Computed values

MgCdZnSe3 in P63mc / PET-OMAD-S (machine-learned potential) / elastic stiffness constant C44: 13.75 GPa / VRH Poisson's ratio: 0.352 / longitudinal sound velocity vl (polycrystalline): 3.926 km s⁻¹ / aggregate shear-wave velocity VS: 1.874 km s⁻¹ / Debye temperature (elastic): 213.1 K
NbIrCuAl in F-43m, using the NbCoCuAl cell parameters / DFT-r2SCAN / average nearest-neighbor distance: 2.584 Å / mean Ir-site bond distance (CN = 8): 2.584 Å
Sr2P2O2S3 in C2/m / DFT-r2SCAN (remark: doubtful) / electron effective mass: 0.39 m_0
scheelite lutetium niobate in I41/a, biaxially strained by -0.5% in the (001) plane / DFT-r2SCAN (remark: without LO-TO splitting) / top zone-centre optical mode: 804 cm^-1
CsSrAlI6 in P312 / DFT-r2SCAN / electron effective mass: 0.76 m_0
Ba3Mg3Sb2AsH3 in R3 / DFT-PBEsol / Debye temperature (elastic): 270.2 K
diindium pentatelluride in I4/m, biaxially strained by -3% in the (001) plane / HSE12s / V/N: 34.1 Å³/atom; vs expt.: unstrained In2Te5 (C2/c): volume = 35.19 Å³/atom (diffraction)
Ti3Fe2Zn in P4/mmm, external pressure of 7.5 GPa / HSEsol / minimum optical phonon frequency ω_min at the Γ point (imaginary modes negative): 123.8 cm^-1
MgZnHfTiN4 in P2/m, biaxially strained by -1.2% in the (001) plane / MACE-MPA-0+D3(BJ) (machine-learned potential) / V/N: 10.1 Å³/atom
LaInF6 in Fm-3m, biaxially strained by +2% in the (001) plane / DFT-PBEsol / total (electronic + ionic) dielectric constant: 6.5
Ba3GaO in Pm-3m / MACE-MPA-0 (machine-learned potential) (remark: without LO-TO splitting) / top zone-centre optical mode: 116 cm^-1
Al4NP2Sb in P-4m2, biaxially strained by -0.8% in the (110) plane / DFT-HSE06 / computed band gap: 0.83 eV
Ta4CuGa in I422 / DFT-r2SCAN / mean density of states in a window of roughly ±0.2 eV centred on EF: 0.582 states/eV per atom / unscreened plasma energy averaged over polarisation directions: 2.965 eV / free-carrier plasma energy in the ab plane: 2.567 eV / c-axis Drude plasma frequency: 3.633 eV / orientationally averaged ρλ figure of merit: 19.25 10⁻¹⁶ Ω m² / resistivity–mean free path product in the basal plane: 25.58 10⁻¹⁶ Ω m²
Rb2Ca2SbBi in P4mm, -1.5% uniaxial strain along [100] / DFT-PBEsol / V/N: 40.3 Å³/atom
Zr3Si in I4/mmm / DFT-r2SCAN / resistivity–mean free path product in the basal plane: 11.53 10⁻¹⁶ Ω m² / ρλ along the c-axis: 16.54 10⁻¹⁶ Ω m²
Hf2ZrRh in P4/mmm / DFT-HSE06 / mean density of states in a window of roughly ±0.2 eV centred on EF: 0.692 states/eV per atom / avg. Fermi velocity vF: 4.231 10⁵ m/s / polycrystalline shear modulus in the Voigt-Reuss-Hill approximation: 58.01 GPa / Young's modulus E in the Hill approximation: 151.6 GPa / elastic stiffness constant C11: 205.3 GPa / elastic stiffness constant C12: 115.7 GPa
FrK2F3 in P-3m1, under uniaxial strain of +2.4% in the [0001] direction, other dimensions fixed / DFT-PBEsol (remark: without LO-TO splitting) / top zone-centre optical mode: 262 cm^-1
CsInBr2 in C2/c / PET-OMat-S (machine-learned potential) (remark: doubtful: it relaxed to a cell whose proportions differ from the given one's by over 8%) / K0: 7 GPa
Mg5CdTeS2Se3 in Pmm2 / revTPSS / directionally averaged hole effective mass (harmonic mean): 0.393 m_0
SrMn2H6 in P6/mmm / PBEsol+DMFT / computed band gap: 0.00 eV
KMgCuS2 in P2/c, +3% shear deformation between [001] and [010] / DFT-PBEsol / energy difference ΔE with respect to the unstrained lattice: 1.037 meV per atom / tangential stress: 0.482 GPa
Sc2S2O6ClF in Pm / DFT-HSE06 / computed band gap: 5.34 eV
RbLiZnF6 in P312, +0.75% uniaxial strain along [0001] / DFT (LDA) / minimum optical phonon frequency ω_min at the Γ point (imaginary modes negative): 17.36 cm^-1
1T-vanadium diselenide, biaxially strained by -0.8% in the (0001) plane / SCAN / mean density of states in a window of roughly ±0.2 eV centred on EF: 0.495 states/eV per atom / avg. Fermi velocity vF: 1.881 10⁵ m/s / spin polarisation of the electronic states near the Fermi level: 81.31 % / maximum atom-resolved spin moment: 1.342 μB
Mg2AgGaTe4 in I-42m / DFT-HSE06 / V/N: 32.3 Å³/atom
Cu2NiPt in P4/mmm, on the lattice of Cu2NiCo / DFT-r2SCAN (remark: without LO-TO splitting) / top zone-centre optical mode: 298 cm^-1
Pt4AlGa3Ge4 in P-43m / DFT-PBEsol / mean density of states in a window of roughly ±0.4 eV centred on EF: 0.312 states/eV per atom
Sc3Al2N5 in R-3m / DFT-r2SCAN / computed smallest direct gap: 1.949 eV
InBSb2 in P-4m2, uniaxial [100] strain of -2% / AM05 / mean density of states in a window of roughly ±0.2 eV centred on EF: 0.137 states/eV per atom
SrCaBiBr in R3m / DFT-PBEsol / K0: 24 GPa
Sc4YAl3N8 in R3m / DFT-PBEsol / V/N: 10.5 Å³/atom
AlGa2NAs2 in Imm2, uniaxial [100] strain of +1.5% / DFT-PBEsol (remark: without LO-TO splitting) / top zone-centre optical mode: 453 cm^-1